| compound | symmetry | case | theory | remark | atomic volume [Å³/atom] | experimental value |
|---|---|---|---|---|---|---|
| Ru-Co compound RuCo | P2/m, no. 10 | - | AM05 | doubtful | 11.7 | - |
| Ni-Pt compound NiPt | Pm-3m, no. 221 | under 1.5 GPa pressure | EAM (force field) | - | 12.2 | - |
| SbTaC$_2$ | P6$_3$mc, no. 186 | - | PBE+D3(BJ) | - | 17.7 | - |
| arsenic triselenide | C2/m, no. 12 | biaxially strained by +1.5% in the (100) plane | MACE-MPA-0+D3(BJ) (machine-learned potential) | - | 24.8 | unstrained As2Se3 (C2/m): volume = 23.13 Å³/atom (diffraction) |
| FeB-type YPt | - | - | PET-OMat-S (machine-learned potential) | - | 22.3 | - |
| GeSi$_3$O$_8$ | Cmmm, no. 65 | biaxially strained by +0.8% in the (001) plane | PET-OMAD-S (machine-learned potential) | - | 8.3 | - |
| HfWMo2N4 | P3m1 | at 7.5 GPa | MACE-MPA-0 (machine-learned potential) | - | 10.3 | - |
| R8 Si | R-3 | - | PET-OMAD-S (machine-learned potential) | - | 17.6 | Si (Fd-3m): volume = 20.02 Å³/atom (diffraction) |
| Hg-Pb-Sn compound HgPb$_2$Sn | Cm, no. 8 | - | MACE-MPA-0 (machine-learned potential) | doubtful | 29.3 | - |
| Ti$_4$CN$_3$ | C2/m, no. 12 | biaxially strained by -1% in the (010) plane | DFT-PBE | - | 9.6 | - |
| W$_4$SeTe$_7$ | P3m1, no. 156 | - | DFT (LDA) | - | 23.3 | - |
| corundum-type indium oxide | - | - | CHGNet 0.3.0 (machine-learned potential) | - | 13.3 | volume = 12.61 Å³/atom (diffraction) |
| Zn$_2$SSe | P-4m2, no. 115 | - | PBE+D3 | - | 21.1 | - |
| Fe-Co-Pt compound Fe$_2$Co$_3$Pt | Cmmm, no. 65 | biaxially strained by -1.6% in the (100) plane | PET-OMat-S (machine-learned potential) | - | 11.9 | - |
| Pd2HgNiO4 | C2/m | - | DFT (LDA) | - | 12.5 | - |
| trigonal selenium | P3$_2$21, no. 154 | biaxially strained by +0.8% in the (0001) plane | PET-MAD-S 1.6+D3(BJ) (machine-learned potential) | doubtful: it relaxed to a cell whose proportions differ from the given one's by over 8% | 28.0 | unstrained Se (P3121): volume = 27.26 Å³/atom (diffraction) |
| Ga$_2$AlPAs$_2$ | Imm2, no. 44 | biaxially strained by +1% in the (001) plane | DFT-PBE | - | 22.9 | - |
| SnSi4C5 | Imm2 | - | DFT-PBEsol | - | 11.3 | - |
| OsFe3B4 | Pm | -1% biaxial strain in the (001) plane | DFT-PBE | - | 8.5 | - |
| barium titanium oxide (Ba$_3$TiO$_5$) | I4/mcm, no. 140 | under 4 GPa pressure | rigid-ion Morse (force field) | - | 16.9 | - |
| barium tin titanium oxide (Ba$_3$SnTi$_2$O$_9$) | P4/mmm, no. 123 | under 15 GPa pressure | DFT-r2SCAN | - | 12.3 | - |
| GdBi | Fm-3m | +0.8% biaxial strain in the (111) plane | r2SCAN+D4 | - | 32.5 | - |
| BaSr$_3$Si$_4$N$_8$ | Cm, no. 8 | biaxially strained by +1.5% in the (001) plane | DFT-PBEsol | - | 14.3 | - |
| CoI2 | P-3m1 | at 0.5 GPa | DFT (LDA) | - | 23.6 | - |
| copper gallium aluminum telluride (Cu$_2$GaAlTe$_4$) | I-4, no. 82 | biaxially strained by +0.5% in the (001) plane | DFT-PBEsol | - | 27.0 | - |
| zinc-blende AlP | F-43m | - | DFT (LDA) | - | 20.1 | - |
| fcc silver | - | - | GFN1-xTB (tight binding) | - | 18.9 | volume = 17.06 Å³/atom (diffraction) |
| Si$_3$C | P2$_1$/m, no. 11 | - | PET-OMAD-S (machine-learned potential) | - | 15.1 | - |
| gold niobium phosphide (AuNbP$_2$) | R-3m, no. 166 | - | DFT-PBEsol | - | 16.1 | - |
| zinc nickel oxide (ZnNi$_3$O$_4$) | R-3m, no. 166 | - | rigid-ion Morse (force field) | - | 9.2 | - |
| Ga$_4$Te$_3$Se | P-6m2, no. 187 | - | PBE+D3(BJ) | - | 28.6 | - |
| Ca$_2$LaCP | P4mm, no. 99 | under 2 GPa pressure | MACE-MPA-0 (machine-learned potential) | - | 23.8 | - |